DFT results

DFT (PBE) run on LiSrIn [Pnma] finished: atomic volume = 28.4 Å³/atom
DFT (r2SCAN) run on ZrCuSiP [P4/nmm] finished: atomic volume = 15.2 Å³/atom
DFT (r2SCAN) run on Li2MgSiS4 [Pnma] finished: atomic volume = 19.9 Å³/atom
DFT (PBE) run on CsCl-type RuSi finished: atomic volume = 12.7 Å³/atom
r²SCAN+D4 run on GaN5S5Cl4 [P1] finished: atomic volume = 21.6 Å³/atom
vdW-DF-cx run on LiTlO2 [I41/amd] finished: atomic volume = 12.0 Å³/atom
DFT (r2SCAN) run on intermetallic YPt2Al2 [I4/mmm] finished: atomic volume = 18.4 Å³/atom
r²SCAN+rVV10 run on strontium thallium bromide Sr7Tl6Br2 [I4/mmm] finished: atomic volume = 32.1 Å³/atom
r²SCAN+rVV10 run on cesium potassium copper oxide CsKCu2O2 [Amm2] finished: atomic volume = 23.4 Å³/atom
r²SCAN+rVV10 run on α-As2Te3 finished: atomic volume = 29.3 Å³/atom [measured: volume = 28.35 Å³/atom (300 K, diffraction)]
DFT (r2SCAN) run on intermetallic PdPtBi2 [P-3m1] finished: atomic volume = 22.8 Å³/atom
DFT (r2SCAN) run on intermetallic ScHfZr2Ni2 [Cmmm] finished: atomic volume = 18.3 Å³/atom
DFT (r2SCAN) run on Cd2SnAs2 [P-3m1] finished: atomic volume = 24.5 Å³/atom
r²SCAN+rVV10 run on manganese titanium sulfide Mn2TiS6 [P-3m1] finished: atomic volume = 18.6 Å³/atom
DFT (PBE) run on CaZr2TaP4 [R-3m] finished: atomic volume = 19.1 Å³/atom
DFT (r2SCAN) run on lithium beryllium hydride Li2BeH4 [I-4] finished: atomic volume = 9.3 Å³/atom [measured: Li2BeH4 (P21/c): volume = 8.76 Å³/atom (293 K, diffraction)]